Simulation summary

Crystal	Space group	System	Functional	Result	experimental value
Al<sub>10</sub>AgCuNb<sub>2</sub>Ta<sub>2</sub>	I4/mmm	+1% isotropic strain within the (001) plane	PW91	calculated E<sub>gap</sub> 0.00 eV	-
Au-Cu-Sn compound AuCuSn<sub>8</sub>	C222	uniaxial strain ε = -1% along [010]	SevenNet-0 (machine-learned potential)	mean atomic volume 25.4 Å^3/atom	-
TiHf<sub>2</sub>GeO<sub>8</sub>	P2	uniaxial strain ε = +0.75% along [001]	r2SCAN	a 5.426 Å; unit-cell parameter b 5.433 Å; unit-cell edge length c 5.733 Å; density ρ 6.758 g/cm3; mean nearest-neighbor separation 1.927 Å; min. Hf–1NN distance 2.032 Å	-
Zr<sub>2</sub>Se<sub>3</sub>Te	-	nanosheet, lattice fixed to that of Mo<sub>2</sub>Se<sub>3</sub>Te	PBE	mean nearest-neighbor separation 2.673 Å; vertical distance between the top and bottom atoms 3.988 Å; average distance from the Zr site to its 6 nearest neighbors 2.725 Å	-
gallium aluminum antimonide GaAl<sub>2</sub>Sb<sub>3</sub>	I-4m2	-	PBEsol	mean atomic volume 29.1 Å^3/atom	-
zinc-blende SiGe	-	-	HSE06	calculated E<sub>gap</sub> 1.10 eV	Si0.5Ge0.5 (alloy, amorphous): optical gap 1.43 eV (film, hydrogenated a-Si,Ge:H, about 50 at.% Ge, magnetron sputtered, Tauc plot)
HgTe	P3221	-1% biaxial strain in the (0001) plane	r2SCAN	hole effective mass m<sub>h</sub>* harmonically averaged over directions 0.710 mₑ; strain energy per atom 0.482 meV per atom; direction-averaged in-plane stress σ<sub>ip</sub> (positive for tension) -0.248 GPa	unstrained HgTe (F-43m): hole mass 0.4 m_e (weighted average)
GaInSSe	R3m	-	PBE+D3(BJ)	formation energy from the elements -0.56 eV per atom	-
zirconium orthosilicate (ZrSiO<sub>4</sub>)	F-43m	-	SevenNet-0 (machine-learned potential)	mean atomic volume 24.0 Å^3/atom	ZrSiO4 (I41/amd): volume 10.90 Å³/atom (diffraction)
Zr<sub>2</sub>SiAs	Pmn2<sub>1</sub>	-	PET-MAD-S 1.6 (machine-learned potential)	mean atomic volume 18.5 Å^3/atom	-
β-silver(I) telluride	P2<sub>1</sub>/c	-0.8% isotropic strain within the (010) plane	PET-OMat-S (machine-learned potential)	mean atomic volume 23.3 Å^3/atom	unstrained Ag2Te (P21/c): volume 22.56 Å³/atom (297 K, diffraction)
tungsten(IV) selenide (WSe<sub>2</sub>)	-	nanosheet	PBE	calculated direct gap E<sub>g</sub>,dir 1.699 eV	-